compound, symmetry, case, theory, volume [Å³/atom], measured
Zr2Ag4Se3S3, Cm, -, PBEsol, 21.7, -
GaSbO3, R3m, -, r2SCAN, 12.7, -
Zn2MgSe3, Imm2, -, PET-OMAD-S (machine-learned potential), 23.6, -
MgZn5S6, C2/m, -, SevenNet-0 (machine-learned potential), 16.9, -
Sn2PtFeNb2, I-42d, biaxially strained by +3% in the (100) plane, r²SCANh, 19.4, -
Pt2ZrS2Te4, P3m1, biaxially strained by +0.75% in the (0001) plane, BEEF-vdW, 26.0, -
KCsTeBr4I2, I-4m2, -, HSE06, 40.6, -
As2SSe2, R-3m, biaxially strained by -2.25% in the (0001) plane, rev-vdW-DF2, 21.8, -
CdSc2O4, P-42m, -, B3LYP, 17.0, -
La5SbP4, Immm, -, r²SCAN+SOC, 29.4, -
BaCdB2O5, C2, -, SevenNet-0 (machine-learned potential), 14.7, -
Cu2Sb-type manganese aluminum germanide, -, -, r2SCAN, 14.8, volume 15.15 Å³/atom (diffraction)
gamma-TaNO, -, -3% strain applied along the [001] axis, WC, 13.3, unstrained TaNO (C2/m): volume 13.51 Å³/atom (diffraction)
Au4Ag, C2/m, -, r2SCAN, 17.5, -
wurtzite indium(III) antimonide, -, -, HSE06, 35.0, InSb (F-43m): volume 33.85 Å³/atom (diffraction)
Fe2Ba2OS2F2, I4/mmm, -, PBEsol, 17.1, volume 18.03 Å³/atom (diffraction)